{"compound": "BaPdAg2", "space_group": "#166", "method": "GGA-PBEsol", "remark": "doubtful", "phonon-limited resistivity at 300 K [μΩ cm]": 22.9}
{"compound": "isoferroplatinum (FePt3)", "system": "-1.6% biaxial strain in the (001) plane", "experiment": "unstrained FePt3 (Pm-3m): volume = 14.42 Å³/atom (diffraction)", "method": "HSE", "remark": "not the ground state", "volume [Å³ per atom]": 14.5}
{"compound": "Ti3LiAl2", "space_group": "#65", "method": "r2SCAN+SOC", "volume [Å³ per atom]": 16.1}
{"compound": "LaAlTa2O8", "space_group": "#44", "method": "GGA-PBEsol", "volume [Å³ per atom]": 13.1}
{"compound": "K3Sc2AlSb3H3", "space_group": "#146", "method": "HISS+SOC", "remark": "doubtful", "hole mass (harmonic mean over directions) [m_e]": 2.530}
{"compound": "rock-salt BaTe", "method": "GGA-PBEsol", "mean lattice thermal conductivity at 300 K [W/(m K)]": 8.146, "mean lattice thermal conductivity at 300 K with a single isotope of each element [W/(m K)]": 8.380}
{"compound": "TiRhZn", "space_group": "#15", "method": "HSE", "elastic Debye temperature [K]": 352.1}
{"compound": "CdHgS2", "space_group": "#5", "system": "+1.2% biaxial strain in the (010) plane", "method": "GGA-PBEsol", "remark": "doubtful", "mean electronic relative permittivity": 9.454, "long-wavelength refractive index (mean over directions)": 3.075}
{"compound": "MgGeAs2", "space_group": "#33", "method": "r2SCAN-L", "calculated band gap [eV]": 1.10}
{"compound": "KBeP", "space_group": "#194", "method": "PET-OMAD-S (machine-learned potential)", "formation energy [eV per atom]": -0.43}
{"compound": "Ca3Ru2Au", "space_group": "#123", "method": "GGA-PBEsol", "density of states within about 0.2 eV of the Fermi level [states/eV per atom]": 0.792, "spin polarisation near the Fermi level [%]": -14.35, "shear modulus (Hill average) [GPa]": 19.49, "Young's modulus (Hill average) [GPa]": 51.30, "elastic constant C11 [GPa]": 54.94, "elastic constant C12 [GPa]": 43.80}
{"compound": "BiCuO4", "space_group": "#65", "system": "+1% biaxial strain in the (001) plane, other dimensions held", "method": "SCAN", "density of states within about 0.2 eV of the Fermi level [states/eV per atom]": 0.378}
{"compound": "InAlTe2", "space_group": "#166", "method": "GGA-PBEsol", "formation energy [eV per atom]": -0.29}
{"compound": "SrCdOTe", "space_group": "#36", "method": "MACE-MPA-0+D3(BJ) (machine-learned potential)", "elastic Debye temperature [K]": 223.6}
{"compound": "RhPd", "space_group": "#166", "method": "GGA-PBEsol", "resistivity from phonons at 300 K (in the basal plane) [μΩ cm]": 8.952, "resistivity from phonons at 300 K (along c) [μΩ cm]": 7.418, "electron-phonon coupling constant λ": 0.388, "electrons' mean free path at 300 K [nm]": 5.479}
{"compound": "BaYAg2", "space_group": "P4/mmm", "method": "r²SCAN", "calculated band gap [eV]": 0.00}